We ran PET-MAD-S 1.6 (machine-learned potential) on MoW2Si6 (C222) (+0.8% biaxial strain parallel to (100)) and found that its volume per atom is 13.4 Å³/atom.
We ran PBE0@PBE on Ga7InSe7S (P3m1) ([11-20] axis strained uniaxially by +1%) and found that its calculated minimum direct band gap is 2.015 eV.
When ZnMgAsBr (R3m) is calculated with MACE-MPA-0 (machine-learned potential), the volume per atom is 28.6 Å³/atom.
We ran LDA on MoTiTe4 (P-6m2) (remark: doubtful: it includes the strain energy of another functional's geometry) and found that its formation enthalpy is -0.43 eV/atom.
We ran PBEsol on PbSnBa2O6 (P4/mmm) (2.5 GPa) and found that its dilatation ΔV/V is -1.863 %.
We ran rev-vdW-DF2 on NiFeSSe (Pmm2) and found that its net magnetic moment μ is 0.00 μB per atom.
We ran GW (G₀W₀@PBEsol) on NiAs-type BaO (+1% biaxial strain parallel to (0001)) and found that its calculated band-gap energy is 3.64 eV. Measurements on unstrained BaO (Fm-3m) find a band gap of 4.2 eV (single crystal).
When Ni3CoO4 (Cmmm) ([001] axis strained uniaxially by +2%) is calculated with PBE, the volume per atom is 9.5 Å³/atom.
We ran PBEsol on Au10CdSn (C2) (+0.75% biaxial strain in the (001) plane) and found that its lattice parameter a is 10.08 Å, its unit-cell edge length b is 5.184 Å, its c-axis length is 8.585 Å, its ρ is 17.02 g/cm3, its average nearest-neighbor distance ⟨d_NN⟩ is 2.844 Å and its smallest first-neighbour distance of cadmium is 2.839 Å.
We ran PET-OMAD-S (machine-learned potential) on Sn2SSe (R-3m) and found that its lowest zone-centre optic mode frequency (negative when imaginary) is 30.72 cm-1.
When CrYO3 (Pnma) (+2% biaxial strain parallel to (100)) is calculated with r2SCAN (remark: not the ground state), the lattice parameter a is 5.450 Å, the unit-cell edge length b is 7.704 Å, the c-axis length is 5.351 Å, the ρ is 5.584 g/cm3, the average nearest-neighbor distance ⟨d_NN⟩ is 2.053 Å and the smallest first-neighbour distance of yttrium is 2.253 Å. Experimentally, CrYO3 (orthorhombic perovskite, Pnma) has a = 5.519, b = 7.521, c = 5.232 Å (12 K, Pnma setting, neutron powder diffraction, on the paper's own axes). Experimentally, unstrained CrYO3 (Pnma) has a density of 5780 kg/m³.
We ran PBE on Er2HfMn20C6 (Fm-3m) and found that its lattice parameter a is 10.69 Å.
We ran TPSS on NaAgCl2 (P3m1) (remark: doubtful) and found that its directionally averaged hole effective mass (harmonic mean) is 1.512 m_0.
We ran PBEsol on Sn3GaHf5 (P6_3/mcm) and found that its ρ is 12.03 g/cm3, its average nearest-neighbor distance ⟨d_NN⟩ is 2.821 Å, its lattice parameter a is 8.541 Å, its c-axis length is 5.763 Å and its mean Ga-site bond distance (CN = 8) is 2.751 Å. When it is measured, a = 8.556, c = 5.786 Å (single crystal, single-crystal X-ray diffraction).
When TiZrBa2O6 (P4/mmm) is calculated with RPBE (remark: doubtful: it includes the strain energy of another functional's geometry), the formation enthalpy is -2.92 eV/atom.
We ran TPSS on antiperovskite MgCo3C (Pm-3m) and found that its net magnetic moment μ is 0.22 μB per atom.
When MoPF (P-6m2) is calculated with PBE+D3(BJ), the net magnetic moment μ is 0.10 μB per atom.
When NaKGeF6 (F-43m) (-0.5% biaxial strain parallel to (001)) is calculated with PET-MAD-S 1.6+D3(BJ) (machine-learned potential), the ΔE vs. the undeformed cell is 0.209 meV/atom and the average in-plane stress (σ_xx + σ_yy)/2 (tensile > 0) is -0.503 GPa.
When ZnCdO2 (P-4m2) (-0.5% biaxial strain parallel to (100)) is calculated with PBE, the c-axis length is 4.943 Å, the ρ is 6.009 g/cm3, the average nearest-neighbor distance ⟨d_NN⟩ is 2.065 Å, the smallest first-neighbour distance of cadmium is 2.217 Å, the longest Cd bond length in the first coordination shell is 2.218 Å and the out-of-plane strain normal to (100) is 0.531 %.
When Zn3As2 (Pn-3m) is calculated with PBE (remark: doubtful), the density of states within about 0.2 eV of the Fermi energy is 0.139 states/eV per atom.
When TiSnBa2O6 (Fm-3m) (5 GPa) is calculated with GW (G₀W₀@PBE), the calculated band-gap energy is 4.80 eV.
We ran AM05 on TaSiC2 (P3m1) and found that its formation enthalpy is 0.02 eV/atom.
We ran LDA on a sheet of In4TeSe2S and found that its CBM effective mass is 0.18 m_0.
We ran PBE on NiRuGeSi (Pm) (remark: doubtful) and found that its density of states within about 0.2 eV of the Fermi energy is 0.281 states/eV per atom.
When Ag2SiTeO6 (R3) is calculated with MACE-MPA-0 (machine-learned potential), the c11 is 215.6 GPa, the c12 is 95.40 GPa, the c13 is 52.45 GPa, the c33 is 127.5 GPa and the c44 is -0.94 GPa.
We ran PBEsol on ZnPbTe2 (P-4m2) and found that its volume per atom is 35.8 Å³/atom.
We ran PET-OMAD-S (machine-learned potential) on face-centered cubic Li and found that its Voigt–Reuss–Hill shear modulus is 6.42 GPa, its VRH Young's modulus is 16.61 GPa, its c11 is 17.18 GPa, its c12 is 11.55 GPa and its c44 is 11.04 GPa. Experiment gives Li (Im-3m) a shear modulus of 4.22 GPa and a Young's modulus of 7.82 GPa (acoustic pulse-echo).
When TiZr2SiO8 (I-4m2) (under biaxial strain of +2% in the (001) plane, other dimensions fixed) is calculated with PBEsol, the calculated minimum direct band gap is 3.408 eV.
We ran vdW-DF2 on K3Sb (P63/mmc) (at 4 GPa) and found that its volume per atom is 36.5 Å³/atom. Experimentally, K3Sb (P63/mmc) at ambient pressure has a volume of 42.02 Å³/atom (diffraction).
We ran PBEsol on Al3Ag (Cmmm) and found that its lattice parameter a is 5.684 Å, its unit-cell edge length b is 8.004 Å, its c-axis length is 2.869 Å, its ρ is 4.803 g/cm3 and its average nearest-neighbor distance ⟨d_NN⟩ is 2.842 Å.
When ZrTi2N3 (P2/m) (-1.2% uniaxial strain along [010]) is calculated with PET-OMAD-S (machine-learned potential), the volume per atom is 10.1 Å³/atom.
We ran r2SCAN on Al2Cu5Pt (R-3m) (2 GPa) and found that its lattice parameter a is 4.125 Å, its c-axis length is 20.25 Å, its ρ is 9.461 g/cm3, its average nearest-neighbor distance ⟨d_NN⟩ is 2.464 Å, its smallest first-neighbour distance of aluminum is 2.466 Å and its longest Al bond length in the first coordination shell is 2.966 Å.